Q: What does r2SCAN give for Cl3 F6 Nb3 Sr1 in C2/m, No. 12?
A: The bulk elastic modulus is 27 GPa.

Q: What does r²SCAN+rVV10 give for Cd9Te7Se2 in F-43m?
A: The bulk elastic modulus is 38 GPa.

Task: estimate the r²SCAN+rVV10 result for CuIn2Al2F15 in P-1.
Answer: bulk elastic modulus 46 GPa

Q: What does r2SCAN give for MgMn4N5 in R-3m?
A: The bulk elastic modulus is 204 GPa.

Task: estimate the r²SCAN+rVV10 result for Al3 As1 S3 in Cmc2_1, No. 36.
Answer: bulk elastic modulus 50 GPa

Task: estimate the r²SCAN+rVV10 result for intermetallic Sc2Mg2Ag in I4/mmm, No. 139.
Answer: bulk elastic modulus 58 GPa

Q: What does r2SCAN give for ordered Mg0.25Zn2.75Pt in P4/mmm, No. 123?
A: The bulk elastic modulus is 144 GPa.

Task: estimate the r²SCAN+rVV10 result for Al3 As4 Ga1 Ge4 O24 in P-3, No. 147.
Answer: bulk elastic modulus 232 GPa

Task: estimate the r2SCAN result for intermetallic Y2Pt in Pnma, No. 62.
Answer: bulk elastic modulus 74 GPa

Task: estimate the r2SCAN result for the zirconium titanium silicide Zr3Ti2Si3 in Fmm2, No. 42.
Answer: bulk elastic modulus 132 GPa

Q: What does r²SCAN+rVV10 give for the sodium tin phosphide NaSnP in P3m1, No. 156?
A: The bulk elastic modulus is 35 GPa.

Task: estimate the r2SCAN result for ScAlO3 in Pna21.
Answer: bulk elastic modulus 178 GPa
When ScAlO3 (orthorhombic perovskite, Pnma) is measured, the bulk modulus is 218 GPa (298 K).

Q: What does r2SCAN give for the barium calcium palladium silicide BaCaPd4Si4 in P4/mmm, No. 123?
A: The bulk elastic modulus is 71 GPa.

Q: What does r2SCAN give for L21 Ni2HfAl?
A: The bulk elastic modulus is 174 GPa.

Q: What does r2SCAN give for intermetallic Li2Ga in P6/mmm, No. 191?
A: The bulk elastic modulus is 36 GPa.

Task: estimate the r²SCAN+rVV10 result for Bi2 I2 O4 Th1 in I4/mmm, No. 139.
Answer: bulk elastic modulus 49 GPa

Q: What does r²SCAN+rVV10 give for Cd3BeTe4 in I-42m?
A: The bulk elastic modulus is 47 GPa.

Task: estimate the r²SCAN+U result for Mg4 Nb1 O48 P15 V4 in P1, No. 1.
Answer: bulk elastic modulus 64 GPa

Task: estimate the r2SCAN result for C19 Hf26 Mo4 N13 Nb2 in P4/mmm, No. 123.
Answer: bulk elastic modulus 261 GPa

Q: What does r2SCAN give for the cobalt aluminum silicide Co3AlSi4 in R-3m, No. 166?
A: The bulk elastic modulus is 195 GPa.

Task: estimate the r2SCAN result for the nickel beryllium silicide Ni9Be3Si4 in P4/mmm, No. 123.
Answer: bulk elastic modulus 221 GPa

Q: What does r2SCAN give for B20 NiSi?
A: The bulk elastic modulus is 204 GPa.
As measured, it has a bulk modulus of 161 GPa (powder, diamond anvil cell XRD at room temperature).

Q: What does r²SCAN+rVV10 give for the rubidium thallium bismuth selenide RbTl2BiSe3 in P2_13, No. 198?
A: The bulk elastic modulus is 21 GPa.

Q: What does r2SCAN give for Ba3Y4O9 in R3?
A: The bulk elastic modulus is 112 GPa.